First-principles data

monoclinic MgCdZn$_{2}$Te$_{2}$S$_{2}$ [P2, no. 3] by HISS -> calculated E$_{gap}$ 2.22 eV
cubic ruthenium rhodium phosphide RuRhP [F-43m, no. 216] by SOGGA -> DOS within ~0.2 eV of E$_{F}$ 0.958 states/eV per atom, average Fermi velocity 4.765 10⁵ m/s, VRH shear modulus G 82.67 GPa, polycrystalline Young's modulus (Hill) 225.2 GPa, C11 514.0 GPa, C12 150.6 GPa
BeMg3SeTe3 [P3m1] by PET-MAD-S 1.6 (machine-learned potential) -> VRH shear modulus G 16.88 GPa, polycrystalline Young's modulus (Hill) 44.55 GPa, C11 63.78 GPa, C12 30.09 GPa, C13 25.38 GPa, C33 82.77 GPa
orthorhombic In$_{4}$NP$_{2}$As [Pmm2, no. 25] by PET-OMAD-S (machine-learned potential) -> enthalpy of formation -0.07 eV atom⁻¹
tetragonal titanium gallium silicide Ti$_{4}$GaSi [I422, no. 97] by MS2 -> DOS within ~0.2 eV of E$_{F}$ 0.781 states/eV per atom
rhombohedral zirconium nitride Zr$_{3}$N$_{4}$ [R-3m, no. 166] by GW (G0W0 from HSE06) -> calculated direct band gap 1.950 eV [experiment: Zr3N4 (cubic (c-Zr3N4), I-43d): band gap = 1.6 eV]
orthorhombic BaSnSeTe [Pmm2, no. 25] by PBEsol (remark: without LO-TO splitting) -> top zone-centre optical mode 144 cm^-1
monoclinic francium lithium chloride Fr$_{2}$Li$_{3}$Cl$_{5}$ [C2/m, no. 12] by r2SCAN -> harmonic average of the effective mass of holes over crystal directions 1.872 m0
cubic sodium calcium aluminum hydride NaCaAlH$_{6}$ [F-43m, no. 216] by PET-OMAD-S+D3(BJ) (machine-learned potential) -> VRH shear modulus G 35.69 GPa, polycrystalline Young's modulus (Hill) 86.49 GPa, C11 99.89 GPa, C12 25.06 GPa, C44 34.58 GPa, ν$_{VRH}$ 0.212
orthorhombic intermetallic MoIr$_{2}$ [Cmcm, no. 63] by MACE-MPA-0 (machine-learned potential) -> enthalpy of formation -0.32 eV atom⁻¹
tetragonal indium aluminum phosphide InAl$_{2}$P$_{3}$ [I-4m2, no. 119] by PET-OMAD-S (machine-learned potential) -> V/N 22.0 Å³ per atom
rhombohedral zinc hafnium nitride ZnHfN$_{2}$ [R-3m, no. 166] by PET-OMat-S (machine-learned potential) -> C44 19.04 GPa, ν$_{VRH}$ 0.336
cooperite (PtS), uniaxial strain ε = -1% along [100] by HSE06 -> calculated E$_{gap}$ 1.63 eV [experiment: unstrained PtS (P42/mmc): optical gap = 1.4 eV (at an unstated temperature, by diffuse reflectance)]
MnHfN2 [P3m1] by HSE06 (remark: doubtful: a missing or small moment may come from starting with too little spin, or none; without LO-TO splitting) -> top zone-centre optical mode 732 cm^-1
Ag6Au2TeSe3 [R3] by mBEEF (remark: doubtful: it includes the strain energy of another functional's geometry) -> enthalpy of formation -0.11 eV atom⁻¹
Pt2Cu3 [R-3m], -1.2% biaxial strain in the (0001) plane by PBEsol (remark: without LO-TO splitting) -> top zone-centre optical mode 255 cm^-1
MgCdSe2 [Pmc21] by PBEsol -> lowest zone-centre optic mode frequency (negative when imaginary) 34.61 cm^-1, mean phonon thermal conductivity κ$_{ph}$ at a temperature of 300 K 5.002 W/m-K, average κ$_{L}$ at 300 K (isotopically pure) 5.130 W/m-K
rhombohedral Cu$_{3}$TaS$_{3}$Te [R3m, no. 160] by LDA (remark: without LO-TO splitting) -> top zone-centre optical mode 416 cm^-1
Pb2Sb2O7 [C2/m] by SOGGA -> ε$_{s}$ 14.6
rhombohedral SrMg$_{2}$P$_{2}$O$_{8}$ [R-3, no. 148] by PBEsol -> bulk modulus K 75 GPa
tetragonal intermetallic Ti$_{3}$Mo$_{2}$Zn [P4/mmm, no. 123] by HSE06 -> calculated E$_{gap}$ 0.00 eV
monoclinic AlB$_{3}$As$_{4}$ [Cm, no. 8] by PBEsol -> V/N 15.7 Å³ per atom
trigonal Cd$_{2}$MgS$_{2}$Te [P3m1, no. 156] by PET-OMAD-S (machine-learned potential) -> V/N 27.0 Å³ per atom
orthorhombic Al$_{4}$CO$_{4}$ [Cmc2$_{1}$, no. 36], uniaxial strain ε = +0.75% along [001] by CHGNet 0.3.0 (machine-learned potential) -> elastic strain energy 0.191 meV atom⁻¹, axial stress under uniaxial loading (tensile positive) 0.636 GPa
tetragonal intermetallic VNb$_{2}$W$_{3}$ [P4/mmm, no. 123] by HSE06 -> enthalpy of formation -0.02 eV atom⁻¹
triclinic niobium molybdenum oxide Nb$_{2}$MoO$_{8}$ [P1, no. 1] by optB86b-vdW (remark: doubtful: it includes the strain energy of another functional's geometry) -> enthalpy of formation -2.59 eV atom⁻¹
tetragonal Al$_{3}$P$_{2}$As [I-4m2, no. 119] by PBEsol -> bulk modulus K 82 GPa
trigonal calcium lanthanum platinum arsenide CaLaPt$_{2}$As$_{2}$ [P-3m1, no. 164] by SevenNet-0 (machine-learned potential) -> enthalpy of formation -1.17 eV atom⁻¹
monoclinic ordered In$_{0.5}$Ga$_{0.5}$S [C2/c, no. 15] by MACE-MPA-0 (machine-learned potential) -> lowest zone-centre optic mode frequency (negative when imaginary) 31.91 cm^-1
rhombohedral gallium scandium oxide Ga$_{3}$ScO$_{6}$ [R-3, no. 148] by r2SCAN+D3(BJ) -> ε$_{s}$ 40.3
tetragonal hafnium selenide Hf$_{3}$Se$_{2}$ [I4/mmm, no. 139] by rVV10 -> DOS within ~0.2 eV of E$_{F}$ 0.333 states/eV per atom, VRH shear modulus G 44.11 GPa, polycrystalline Young's modulus (Hill) 107.4 GPa, C11 177.9 GPa, C12 89.85 GPa, C13 26.81 GPa
CsAlO2 [I41/amd] by mBEEF -> enthalpy of formation -2.80 eV atom⁻¹